Simulation summary

## rhombohedral Ru5Ni [R32, no. 155]
PBEsol results
mean atomic volume: 12.9 A^3/atom

## AuCuIn4 [P4/mmm]
r2SCAN results
mean atomic volume: 22.3 A^3/atom

## φ-AgIn2 [I4/mcm]
HSE03 results
mean atomic volume: 22.9 A^3/atom
experimental value: volume = 22.17 Å³/atom (diffraction)

## MgGa2SiAs4 [I-42m]
r2SCAN results
mean atomic volume: 23.1 A^3/atom

## tetragonal MoCuAl4 [P4/mmm, no. 123]
PET-OMAD-S (machine-learned potential) results
mean atomic volume: 16.8 A^3/atom

## tetragonal Na2H4InO4Cl [P4/nmm, no. 129]
r2SCAN results
mean atomic volume: 13.0 A^3/atom

## orthorhombic NbNi4 [Imma, no. 74]
MACE-MPA-0 (machine-learned potential) results
mean atomic volume: 12.2 A^3/atom

## cubic TiMo2Al [F-43m, no. 216]
r2SCAN+rVV10 results
mean atomic volume: 15.4 A^3/atom

## trigonal Rb4K2AsBi [P3m1, no. 156]
r2SCAN results
mean atomic volume: 45.8 A^3/atom

## tetragonal SrAu5Ga [I-4m2, no. 119]
PBEsol results
mean atomic volume: 19.3 A^3/atom

## RhBiS [P213]
PBEsol results
mean atomic volume: 19.1 A^3/atom

## Ti4Rh8NiPd3 [I4/mmm]
PBEsol results
mean atomic volume: 13.7 A^3/atom

## tetragonal HgZnS2 [I-42d, no. 122]
r2SCAN results
mean atomic volume: 22.5 A^3/atom

## orthorhombic Co3IrAl4 [Pmmm, no. 47]
PBEsol results
mean atomic volume: 11.9 A^3/atom

## orthorhombic SnSO [Imma, no. 74]
LDA results
mean atomic volume: 18.2 A^3/atom

## tetragonal MnCuO2 [I4122, no. 98]
SevenNet-l3i5 (machine-learned potential) results
mean atomic volume: 12.2 A^3/atom
experimental value: MnCuO2 (C2/m): volume = 11.38 Å³/atom (diffraction)

## tetragonal Fe3Co [P4/nmm, no. 129]
r2SCAN results
mean atomic volume: 11.5 A^3/atom

## triclinic Sn2HgBi2 [P-1, no. 2]
LDA results
mean atomic volume: 27.6 A^3/atom

## orthorhombic SrZn [Pnma, no. 62]
PET-MAD-S 1.6 (machine-learned potential) results
mean atomic volume: 31.2 A^3/atom

## cubic Y6Lu2O [Fm-3m, no. 225]
MS1 results
mean atomic volume: 28.0 A^3/atom

## hexagonal PrAgPb [P63mc, no. 186]
PBEsol results
remark: not the ground state
mean atomic volume: 25.4 A^3/atom

## tetragonal Mg2GeSiAs4 [I-4, no. 82]
MS1 results
mean atomic volume: 24.3 A^3/atom

## monoclinic Fe2Pt2Ni5 [C2/m, no. 12]
EAM (force field) results
mean atomic volume: 11.6 A^3/atom

## cubic MgPd2Cu [Fm-3m, no. 225]
PBEsol results
mean atomic volume: 14.0 A^3/atom